Computed values

At the optB86b-vdW level, PtK2Te2 (space group Immm) shows a density of 5.50 g/cm³ and an energy above competing phases of -48 meV/atom. According to r2SCAN, magnesium sulphide (MgS) (space group P3m1) has a calculated band gap of 2.44 eV. According to PBE+U, Mn5O8 (space group R-3m) has a calculated band gap of 0.45 eV. At the r2SCAN level, BeB2Se4 (space group I-4) shows a net magnetic moment of 0.00 μB/atom. At the PBE level, GeTa3Te6 (space group Cmc2_1) shows a formation energy of -0.37 eV/atom. At the DD-r²SCANH with spin-orbit coupling level, BaSiB2O6 (space group R-3) shows a calculated band gap of 8.59 eV. According to r²SCAN+rVV10, Cu3Cs3Sb2 (space group R-3m) has a volume of 33.7 Å³/atom. At the HSE06 level, AlEuLiF6 (space group F-43m) shows a band gap by HSE06 of 4.51 eV. According to r²SCAN+rVV10, Sn2Pd3P2 (space group R-3m) has a net magnetic moment of 0.00 μB/atom. Experiment gives MnV2O4 (Fd-3m) a volume of 11.04 Å³/atom (diffraction). At the r²SCAN+U level, MnV2O4 (space group I41/a) shows a volume of 11.1 Å³/atom. When BeF2 (P6222) is measured, the volume is 12.43 Å³/atom (diffraction). According to PBE, beryllium difluoride (BeF2) (space group I-4) has a volume of 20.0 Å³/atom. According to r²SCAN+rVV10, potassium auride (KAu) (space group Fm-3m) has a net magnetic moment of 0.00 μB/atom.